Calculated properties

* Lu2ZrO5 (#36), gap: HSE06, wavelength: 589, thickness: 500: r2SCAN with independent particles and HSE06's gap, at long wavelengths static refractive index in the independent-particle approximation 1.88, Δn(ω→0) in the IPA 0.044
* K4Pr2TeSe2S4 (#3), gap: HSE06, wavelength: 589, thickness: 500: r2SCAN with independent particles and HSE06's gap, at long wavelengths static refractive index in the independent-particle approximation 2.35, Δn(ω→0) in the IPA 0.512
* TiVO3 (R-3), gap: HSE06, wavelength: 589, thickness: 30: r2SCAN+U with independent particles and HSE06's gap, at long wavelengths static refractive index in the independent-particle approximation 2.79, Δn(ω→0) in the IPA 0.112
* Cd3Ga2Si2As2P2S4 (P2), gap: HSE06, wavelength: 532, thickness: 500: r2SCAN with independent particles and HSE06's gap, at long wavelengths static refractive index in the independent-particle approximation 2.69, Δn(ω→0) in the IPA 0.060
* tungsten disulphide (#190), gap: HSE06, wavelength: 589, thickness: 500: r2SCAN+rVV10 with independent particles and HSE06's gap, at long wavelengths static refractive index in the independent-particle approximation 3.18, Δn(ω→0) in the IPA 0.702; vs experiment: WS2 (P63/mmc): refractive index = 3.75 (at 1550 nm, in the basal plane, spectroscopic ellipsometry), size of the birefringence = 1.31 (roughly, optically negative, for light of 1,550 nm, by spectroscopic ellipsometry, on exfoliated multilayer flakes)
* silicon carbide (#180), gap: HSE06, wavelength: 589, thickness: 500: r2SCAN with independent particles and HSE06's gap, at long wavelengths static refractive index in the independent-particle approximation 3.03, Δn(ω→0) in the IPA 0.008; vs experiment: SiC (phase not stated): refractive index = 2.6 (at 1060 nm, 298 K); SiC (α (4H or 6H)): size of the birefringence = 0.043 (single crystal, at 589 nm)
* AuSi2P3 (#36), gap: own, wavelength: 1310, thickness: 500: r2SCAN with independent particles and HSEsol's gap, at long wavelengths static refractive index in the independent-particle approximation 3.64, Δn(ω→0) in the IPA 0.129
* Rb4Hf4Ge3O16 (P1), gap: HSE06, wavelength: 420, thickness: 500: r2SCAN with independent particles and HSE06's gap, at long wavelengths static refractive index in the independent-particle approximation 1.62, Δn(ω→0) in the IPA 0.005
* Ba7SrCaSi12O15(CN2)6N8 (#1), gap: own, wavelength: 546, thickness: 500: r2SCAN with independent particles and PBE0's gap, at long wavelengths static refractive index in the independent-particle approximation 1.73, Δn(ω→0) in the IPA 0.201
* ordered InSe0.25S0.75 (#9), gap: HSE06, wavelength: 633, thickness: 500: r2SCAN with independent particles and HSE06's gap, at long wavelengths static refractive index in the independent-particle approximation 2.86, Δn(ω→0) in the IPA 0.392
* copper titanate (#2), gap: HSE06, wavelength: 193, thickness: 500: r2SCAN+U with independent particles and HSE06's gap, at long wavelengths static refractive index in the independent-particle approximation 2.24, Δn(ω→0) in the IPA 0.238
* NaAsP2O7 (#1), gap: HSE06, wavelength: 589, thickness: 500: r2SCAN with independent particles and HSE06's gap, at long wavelengths static refractive index in the independent-particle approximation 1.71, Δn(ω→0) in the IPA 0.040
* Zn2Al3SiAsTe7 (Pm), gap: HSE06, wavelength: 193, thickness: 500: r2SCAN with independent particles and HSE06's gap, at long wavelengths static refractive index in the independent-particle approximation 2.82, Δn(ω→0) in the IPA 0.025
* ScNb3O6 (#182), gap: HSE06, wavelength: 1550, thickness: 500: r2SCAN with independent particles and HSE06's gap, at long wavelengths static refractive index in the independent-particle approximation 2.91, Δn(ω→0) in the IPA 0.842
* LiGaWMo2O8 (#36), gap: HSE06, wavelength: 633, thickness: 500: r2SCAN with independent particles and HSE06's gap, at long wavelengths static refractive index in the independent-particle approximation 2.58, Δn(ω→0) in the IPA 0.621
* MgBeTi2V2O8 (#20), gap: HSE06, wavelength: 589, thickness: 30: r2SCAN+U with independent particles and HSE06's gap, at long wavelengths static refractive index in the independent-particle approximation 2.46, Δn(ω→0) in the IPA 0.094
* TiNb6V4O14 (#15), gap: HSE06, wavelength: 589, thickness: 500: r2SCAN+U with independent particles and HSE06's gap, at long wavelengths static refractive index in the independent-particle approximation 2.99, Δn(ω→0) in the IPA 0.938
* BiCrO3 (R3c), gap: G0W0, wavelength: 193, thickness: 500: r2SCAN+U with independent particles and G0W0's gap, at long wavelengths static refractive index in the independent-particle approximation 2.58, Δn(ω→0) in the IPA 0.054
* Ba13GeO14 (#11), gap: HSE06, wavelength: 589, thickness: 500: r2SCAN with independent particles and HSE06's gap, at long wavelengths static refractive index in the independent-particle approximation 2.00, Δn(ω→0) in the IPA 0.151
* NiMn2O4 (P4122), gap: HSE06, wavelength: 589, thickness: 500: r2SCAN+U with independent particles and HSE06's gap, at long wavelengths static refractive index in the independent-particle approximation 2.48, Δn(ω→0) in the IPA 0.029
* CsHgScSe3 (#156), gap: HSE06, wavelength: 2000, thickness: 500: r2SCAN with independent particles and HSE06's gap, at long wavelengths static refractive index in the independent-particle approximation 2.58, Δn(ω→0) in the IPA 0.002
* LiMg2Be8AlN8 (#12), gap: HSE06, wavelength: 589, thickness: 500: r2SCAN with independent particles and HSE06's gap, at long wavelengths static refractive index in the independent-particle approximation 2.05, Δn(ω→0) in the IPA 0.081
* K5V10O27F (#6), gap: HSE06, wavelength: 589, thickness: 500: r2SCAN with independent particles and HSE06's gap, at long wavelengths static refractive index in the independent-particle approximation 2.01, Δn(ω→0) in the IPA 0.086
* Ti2PoO6 (#60), gap: own, wavelength: 589, thickness: 500: r2SCAN with independent particles and r2SCANh's gap, at long wavelengths static refractive index in the independent-particle approximation 2.53, Δn(ω→0) in the IPA 0.138
* Lu2ZnS4 (#186), gap: HSE06, wavelength: 400, thickness: 500: r2SCAN with independent particles and HSE06's gap, at long wavelengths static refractive index in the independent-particle approximation 2.39, Δn(ω→0) in the IPA 0.005
* Mg19BeSe19S (R3m), gap: G0W0, wavelength: 589, thickness: 500: r2SCAN with independent particles and G0W0's gap, at long wavelengths static refractive index in the independent-particle approximation 2.30, Δn(ω→0) in the IPA 0.010
* CoOs2As6 (#2), gap: HSE06, wavelength: 248, thickness: 500: r2SCAN with independent particles and HSE06's gap, at long wavelengths static refractive index in the independent-particle approximation 4.29, Δn(ω→0) in the IPA 0.349
* MgTi2O4 (#76), gap: own, wavelength: 589, thickness: 30: r2SCAN+U with independent particles and r2SCAN+U's gap, at long wavelengths static refractive index in the independent-particle approximation 2.30, Δn(ω→0) in the IPA 0.015
* InS9 (#148), gap: HSE06, wavelength: 589, thickness: 500: r2SCAN with independent particles and HSE06's gap, at long wavelengths static refractive index in the independent-particle approximation 2.59, Δn(ω→0) in the IPA 0.164
* K3As4OBr2Cl4F7 (P1), gap: HSE06, wavelength: 589, thickness: 500: r2SCAN with independent particles and HSE06's gap, at long wavelengths static refractive index in the independent-particle approximation 1.64, Δn(ω→0) in the IPA 0.298
* Ta2O3Cl3 (#38), gap: G0W0, wavelength: 419, thickness: 500: r2SCAN with independent particles and G0W0's gap, at long wavelengths static refractive index in the independent-particle approximation 1.88, Δn(ω→0) in the IPA 0.171
* ordered Ba0.125Sr0.875AcGaTiO6 (#216), gap: own, wavelength: 266, thickness: 500: r2SCAN with independent particles and PBE0's gap, at long wavelengths static refractive index in the independent-particle approximation 2.04, Δn(ω→0) in the IPA 0.000